DFT results

* cubic SrSnO3 (space group Pm-3m): LDA (remark: doubtful: it includes the strain energy of another functional's geometry) enthalpy of formation -2.52 eV per atom
* ordered Sn0.25Si0.75O2 (space group P1): MACE-MPA-0 (machine-learned potential) enthalpy of formation -2.56 eV per atom
* Zr7V (space group P-6m2): PBEsol enthalpy of formation 0.11 eV per atom
* HfMo2 (space group Fd-3m): PBEsol enthalpy of formation -0.17 eV per atom; vs experiment: formation enthalpy -19.2 kJ/mol (powder, high-temperature direct synthesis calorimetry)
* Co1 Ni1 Sn1 (space group P3m1): vdW-DF (remark: doubtful: it includes the strain energy of another functional's geometry) enthalpy of formation 0.22 eV per atom
* Ti3C2Sn MAX phase (space group P6_3/mmc): PBE enthalpy of formation -0.83 eV per atom
* Sb1 Sc1 (space group P6_3/mmc): PBEsol enthalpy of formation -0.73 eV per atom; vs experiment: Sb1 Sc1 (Fm-3m): formation enthalpy -1.161 eV/atom (298 K, direct synthesis calorimetry)
* Fe15 Mn2 Sm2 (space group R-3m): PBE enthalpy of formation 0.04 eV per atom